formula & space group & system & theory & remark & result & lab value \\
\hline
tetragonal AuAlTeSe & P4/nmm, No. 129 & -1.5% biaxial strain in the (001) plane & rev-vdW-DF2 & - & volume 23 Å³ per atom & - \\
rhombohedral Hg$_{4}$CdSeTe$_{4}$ & R3m, No. 160 & - & revPBE+D3(BJ) & - & formation energy -0.1 eV per atom & - \\
rhombohedral MnInGaO$_{4}$ & R3m, No. 160 & - & DFT (PBE) & not the ground state & computed band gap 0.0 eV & - \\
tetragonal NaZnP & P4/nmm, No. 129 & +3% uniaxial strain along [001], other dimensions held & PET-OMAD-S (machine-learned potential) & - & energy relative to the unstrained cell 3.337 meV/atom; uniaxial stress, positive in tension 1.808 GPa & - \\
rhombohedral Ga$_{5}$Al$_{2}$P$_{2}$As$_{5}$ & R3m, No. 160 & +3% uniaxial strain along [1-100] & PET-MAD-S 1.6+D3(BJ) (machine-learned potential) & - & volume 22 Å³ per atom & - \\
trigonal TaWS$_{2}$Se$_{2}$ & P3m1, No. 156 & - & DFT-LDA & doubtful: it includes the strain energy of another functional's geometry & formation energy -0.9 eV per atom & - \\
monoclinic GaAlN$_{2}$ & Cm, No. 8 & - & r2SCANh & - & computed band gap 4.0 eV & - \\
Zr3N2O3 & Cmc21 & +0.75% biaxial strain in the (001) plane & MACE-MPA-0 (machine-learned potential) & - & energy relative to the unstrained cell 1.606 meV/atom; mean in-plane stress, positive in tension 2.303 GPa & - \\
orthorhombic RuTeSe & Pmn2$_{1}$, No. 31 & - & GW (G0W0@PBE) & - & computed smallest direct gap 1.267 eV & - \\
La2TaNbO8 & P2 & -1% uniaxial strain along [001] & PBE0 & - & computed band gap 5.8 eV & - \\
rutile HfO$_{2}$ & - & +2.4% biaxial strain in the (001) plane & DFT (PBE) & - & strain normal to the (001) plane -1.346 % & - \\
tetragonal GdTl$_{9}$Se$_{2}$Te$_{4}$ & I4/m, No. 87 & - & PBE+U & - & lattice constant a 9.062 Å; lattice constant c 13.30 Å & - \\
triclinic Li$_{2}$NiW$_{2}$O$_{8}$ & P$\bar{1}$, No. 2 & +1% biaxial strain in the (010) plane & PET-OMat-S (machine-learned potential) & - & energy relative to the unstrained cell 1.472 meV/atom; mean in-plane stress, positive in tension 2.123 GPa & - \\
hexagonal GaS & P$\bar{6}$m2, No. 187 & +1.5% biaxial strain in the (0001) plane & PBE+D3(BJ) & without LO-TO splitting & highest zone-center phonon frequency 349 cm⁻¹ & unstrained GaS (β, P63/mmc): highest zone-centre phonon 360.7 cm⁻¹ (293 K, A1g, Raman-active modes, Raman scattering) \\
cubic NbNiSi & F$\bar{4}$3m, No. 216 & -2.25% biaxial strain in the (111) plane, other dimensions held & DFT-LDA & - & density of states within about 0.2 eV of the Fermi level 0.851 states/eV per atom; mean Fermi velocity 3.369 10⁵ m/s; energy relative to the unstrained cell 22.62 meV/atom; mean in-plane stress, positive in tension -11.56 GPa & - \\
cubic Al$_{5}$ZnO$_{8}$ & F$\bar{4}$3m, No. 216 & - & DFT (PBEsol) & - & density 4.041 g/cm³; mean distance to the nearest neighbour 1.910 Å; lattice constant a 8.141 Å; mean distance from the Al site to its first shell of neighbours 1.934 Å & - \\
Li2F & P-3m1 & -0.8% uniaxial strain along [11-20] & PET-OMAD-S (machine-learned potential) & - & volume 12 Å³ per atom & - \\
trigonal Ge$_{3}$Hf$_{2}$SnO$_{9}$ & P3m1, No. 156 & - & MACE-MPA-0 (machine-learned potential) & - & formation energy -2.3 eV per atom & - \\
trigonal Al$_{4}$Te$_{2}$SeS & P3m1, No. 156 & on the lattice of Ga4Te2SeS & r2SCAN+rVV10 & - & computed smallest direct gap 1.407 eV & - \\
Al2SiO5 & Cmcm & - & HSE06@PBE & - & computed band gap 7.5 eV & Al2SiO5 (Pnma): band gap 9.1 eV (single crystal, XPS valence edge plus core-level electron energy loss onset) \\
monoclinic Ta$_{3}$NbN$_{4}$O$_{4}$ & Cm, No. 8 & -3% biaxial strain in the (100) plane & DFT (r2SCAN) & doubtful & hole mass (harmonic mean over directions) 1.172 m_e; energy relative to the unstrained cell 27.21 meV/atom & - \\
orthorhombic MnCoNi$_{2}$ & Pmmm, No. 47 & -1.6% biaxial strain in the (001) plane & DFT (PBE) & not the ground state & net magnetic moment 1.5 μB per atom & - \\
AlInN2 & R-3m & +0.75% uniaxial strain along [0001] & DFT-LDA & - & energy relative to the unstrained cell 0.750 meV/atom; uniaxial stress, positive in tension 3.418 GPa & - \\
4H-Ge & - & +2.4% biaxial strain in the (0001) plane, other dimensions held & Tersoff (force field) & - & lowest optical phonon at the zone centre (negative if imaginary) 72.45 cm⁻¹ & - \\